DFT results

- ordered Hf0.6Zr0.4Se2, Sn_Zr in a sheet, 1 in every 4 substituted: r2SCAN+D3(BJ)-ATM ionization potential 5.99 eV
- CaMgP2Se6, neutral Mg-on-Se antisite in a sheet, 30-atom cell: r²SCAN (remark: doubtful) ionization potential 5.76 eV
- (100)-oriented BeTl2SiTe4 surface [I-42m, no. 121], thickness t = 4.2 Å: DFT-LDA ionization potential 5.27 eV
- AgTlO2 [R-3m], (11-20) surface, 5.1 Å film: r2SCAN+D4 ionization potential 5.40 eV
- (100)-oriented Ba2Si3O8 surface [P21/c, no. 14], thickness t = 12.4 Å: HSEsol ionization potential 6.48 eV
- Rb2CaSn2Se4 [C2/m], (100) surface, 7.7 Å film: LAK ionization potential 4.68 eV
- RuBiSb [P21/c], (010) surface, 13.6 Å film: r²SCAN ionization potential 4.59 eV
- (11-20)-oriented AlBN2 surface [R3m, no. 160], thickness t = 4.3 Å: vdW-DF-cx ionization potential 4.83 eV
- (100)-oriented In4GaAs2Sb3 surface [I-4m2, no. 119], thickness t = 8.9 Å: r2SCAN+D3(BJ) ionization potential 4.71 eV
- In2SSe2, As_Se (site 1 of 2) in a sheet, 1 in every 8 substituted: LAK (remark: doubtful) ionization potential 5.95 eV
- MgBi2O6 [P42/mnm], (001) surface, 9.8 Å film: DFT-LDA ionization potential 6.99 eV
- (100)-oriented CaCu2GeSe4 surface [I-42m, no. 121], thickness t = 9.1 Å: r²SCAN ionization potential 4.90 eV
- (11-20)-oriented HgZn2Se2Te surface [P3m1, no. 156], thickness t = 4.2 Å: BLYP+D3 ionization potential 5.35 eV
- (010)-oriented orthorhombic-II HfO2 surface, thickness t = 8.2 Å: HISS+SOC ionization potential 8.90 eV
- (100)-oriented Sc3AuO6 surface [P-1, no. 2], thickness t = 12.7 Å: GGA-PBEsol ionization potential 5.65 eV
- GeBiTe3 [P-31m, no. 162], two-dimensional crystal, 3-layer slab: rVV10 ionization potential 5.12 eV
- NiV2F12 [P-1], sheet, 1 layer: r2SCAN+rVV10 ionization potential 8.40 eV
- ordered SnS1.5Te0.5, two-dimensional crystal: r2SCAN+D3(BJ) ionization potential 6.20 eV
- HfTeSe4 [C2/m, no. 12], two-dimensional crystal, 3-layer slab: HSE06+D3 ionization potential 5.73 eV
- (11-20)-oriented NaBC surface [P63/mmc, no. 194], thickness t = 5.6 Å: r²SCAN ionization potential 2.97 eV
- HfSHBr, sheet: r²SCAN (remark: doubtful) ionization potential 6.93 eV
- (001)-oriented GeO2 surface [Pnma, no. 62], thickness t = 12.2 Å: r²SCAN ionization potential 7.48 eV
- MnPt2Se6, Va_Pt[0] in a sheet, 27-site supercell: r²SCAN (remark: doubtful) ionization potential 5.40 eV
- (100)-oriented NbSiC2 surface [Pmn21, no. 31], thickness t = 6.3 Å: HISS ionization potential 4.67 eV
- Rb2CdSnCl6 [R-3], (10-10) surface, 8.7 Å film: rVV10 ionization potential 6.42 eV
- (100)-oriented Zn3STe2 surface [Imm2, no. 44], thickness t = 12.4 Å: r²SCAN ionization potential 5.68 eV
- (001)-oriented HfVO4 surface [P21/c, no. 14], thickness t = 9.7 Å: r²SCAN ionization potential 5.53 eV
- Rb2MgHF3 [Immm], (100) surface, 6.1 Å film: r²SCAN ionization potential 4.78 eV
- (001)-oriented NaMoF6 surface [Fm-3m, no. 225], thickness t = 8.4 Å: GGA-PBEsol ionization potential 5.32 eV
- (100)-oriented InGaSSe surface [Pmn21, no. 31], thickness t = 9.7 Å: HLE16 ionization potential 6.81 eV
- Hg4ZnSe2Te3 [R3m], (11-20) surface, 8.9 Å film: GGA-PBEsol ionization potential 5.10 eV
- GeSe [R-3m], sheet, 4 layers: TPSS ionization potential 4.43 eV [lab value: GeSe (orthorhombic layered, Pnma): ionisation energy = 5.48 eV (XPS)]